| compound | space group | case | method | remark | result | measured |
|---|---|---|---|---|---|---|
| triclinic Al$_2$In$_4$PAs$_5$ | P1 | - | DFT (r2SCAN) | - | mean electron effective mass 0.07 electron masses | - |
| tetragonal rubidium hexaiodotellurate | - | neutral vacant I site (5-fold site), 36-atom supercell | DFT-PBEsol | doubtful | calculated widest gap near the Fermi level 0.544 eV | undoped Rb2TeI6 (P4/mnc): optical gap = 1.46 eV (300 K, diffuse reflectance) |
| tetragonal vanadium nickel silicide VNi$_{14}$Si | P4/mmm | neutral vacant Ni site (site 2 of 5), 32-atom supercell | DFT-PBEsol | - | density of states within about 0.4 eV of the Fermi level 1.317 states/eV per atom; spin polarisation near the Fermi level -31.60 %; net spin moment of the cell 8.179 μB; largest spin moment on one atom 0.533 μB | - |
| GeAsSe | C2/m | sheet, 2 layers | HSE06+D3 | - | ionization potential 5.23 eV | - |
| monoclinic ruthenium iron phosphide RuFeP$_4$ | P2/m | - | DFT-PBEsol | - | bulk modulus 202 GPa | - |
| tetragonal lanthanum palladium phosphide LaPd$_5$P | P4/mmm | Ca dopant on a La site, 1 out of 4 | r2SCAN+SOC | - | substitution energy 0.23 eV | - |
| rhombohedral GeSb$_2$Te$_4$ (GST124) | R$\bar{3}$m | at a (0001) biaxial strain of +1.5%, indices referred to the ordered structure's axes | DFT (LDA) | - | density of states within about 0.4 eV of the Fermi level 0.447 states/eV per atom | - |
| tetragonal ordered Mg$_{0.125}$Zn$_{0.875}$O | I$\bar{4}$2m | P dopant on an O site (next to 4 Zn), 1 out of 16 | HSE03 | - | calculated gap between filled and empty levels 0.000 eV | - |
| antifluorite magnesium silicide | - | (311) surface, slab thickness = 17.2 Å | hybrid DFT (HSE06) | - | ionization potential 3.96 eV | - |
| tetragonal Sr-Ca-La-Ir compound Sr$_2$CaLaIr | P4/mmm | Ni dopant on an Ir site, 1 out of 6 | r2SCAN+rVV10 | - | density of states within about 0.4 eV of the Fermi level 0.774 states/eV per atom | - |
| monoclinic InTaO$_4$ (indium tantalate) | C2/m | Hf dopant on a Ta site, 1 out of 6 | DFT (r2SCAN) | - | calculated widest gap near the Fermi level 3.364 eV; calculated gap between filled and empty levels 0.669 eV | - |
| tetragonal yttrium tantalum germanide YTaGe | P4/nmm | (100) surface, slab thickness = 10.0 Å | DFT (LDA) | - | work function 3.90 eV | - |
| hexagonal yttrium rhodium silicide YRh$_6$Si$_4$ | P$\bar{6}$m2 | - | optB86b-vdW | - | density of states within about 0.4 eV of the Fermi level 0.377 states/eV per atom | - |
| PtPd12Bi3 | P4/mmm | neutral Pt-on-Pd antisite (site 2 of 5), 32-atom cell, from the pure elements | PET-OMAD-S (machine-learned potential) | - | formation energy 0.27 eV | - |
| trigonal chromium indium chloride Cr$_2$InCl$_6$ | P$\bar{3}$1m | (11$\bar{2}$0) surface, slab thickness = 12.4 Å | DFT-PBEsol | - | net magnetic moment 0.78 μB per atom | - |
| Al | Fm-3m | Ta substituting for Al, 1.85% Ta | DFT-PBEsol | doubtful: the k-mesh, or the interpolation on it, may be too coarse | density of states within about 0.4 eV of the Fermi level 0.380 states/eV per atom | - |
| hexagonal palladium indium antimonide Pd$_2$InSb | P$\bar{6}$m2 | Ga dopant on an In site, 1 out of 8 | r2SCAN+SOC | - | density of states within about 0.4 eV of the Fermi level 0.467 states/eV per atom | - |
| tetragonal strontium lead sulfide Sr$_4$PbS$_5$ | I4/mmm | (100) surface, slab thickness = 6.3 Å | r2SCAN+rVV10 | - | ionization potential 3.79 eV | - |
| trigonal chromium tungsten molybdenum carbide Cr$_3$WMo$_2$C$_6$ | P3m1 | neutral vacant Mo site (site 1 of 2), 48-atom host supercell, chemical potentials taken from the elemental phases | DFT-PBEsol | - | formation energy 5.91 eV | - |
| Sn2SSe3 | Pmn21 | sheet, 1 layer | HSE06+D3 | doubtful | ionization potential 6.60 eV | - |
| rhombohedral potassium lutetium oxide KLuO$_2$ | R$\bar{3}$m | neutral vacant Lu site, 28-atom supercell | DD-r2SCANH | - | calculated widest gap near the Fermi level 4.503 eV; calculated gap between filled and empty levels 1.567 eV; net spin moment of the cell 3 μB; largest spin moment on one atom 0.507 μB | - |
| tetragonal strontium lanthanum nickel oxide SrLaNiO$_4$ | I4mm | (100) surface, slab thickness = 9.5 Å | DFT-PBEsol | - | density of states within about 0.2 eV of the Fermi level 0.267 states/eV per atom; largest spin moment on one atom 0.980 μB | - |
| Na3LiWO5 | P-1 | (110) surface, 8.7 Å film | DFT (r2SCAN) | - | electron affinity 1.34 eV | - |
| tetragonal Y-Nb-Ru compound YNb$_2$Ru$_3$ | P4/mmm | (110) surface, slab thickness = 8.9 Å | DFT-PBEsol | - | surface energy 2.01 J/m² | - |
| cubic Zr-Ti-Mo-Pd compound ZrTiMoPd | F$\bar{4}$3m | neutral vacant Mo site, 32-atom host supercell, chemical potentials taken from the elemental phases | DFT (r2SCAN) | - | formation energy 0.91 eV | - |
| hexagonal Mg-Y-Zn compound MgYZn | P$\bar{6}$2m | (10$\bar{1}$0) surface, slab thickness = 6.4 Å | DFT (r2SCAN) | - | density of states within about 0.2 eV of the Fermi level 0.994 states/eV per atom | - |
| rhombohedral ordered MoSe$_{1.5}$Te$_{0.5}$ | R3m | neutral vacant Mo site (next to 6 Se), 24-atom supercell | r2SCAN+rVV10 | - | mean outward shift of the defect site's first shell of neighbours 0.006 Å; largest shift of a host atom 0.051 Å | - |
| V2Pd3 | I4/mmm | (110) surface, 7.6 Å film | r2SCAN+D3(BJ)-ATM | doubtful: it includes the strain energy of another functional's geometry | surface energy 2.29 J/m² | - |
| HfTiSi | Pnma | - | DFT (r2SCAN) | - | volume 17.2 Å³ per atom | - |
| Co2SnGe | P21/c | (010) surface, 9.4 Å film | hybrid DFT (HSE06) | doubtful: it includes the strain energy of another functional's geometry | surface energy 1.60 J/m² | - |
| tetragonal titanium palladium silicide Ti$_2$PdSi$_2$ | P4/mbm | neutral vacant Pd site, 30-atom supercell | SCAN | - | density of states within about 0.4 eV of the Fermi level 0.598 states/eV per atom | - |
| tetragonal Ni-Cu compound NiCu$_8$ | I4/mmm | - | DFT-PBEsol | - | volume 11.2 Å³ per atom | - |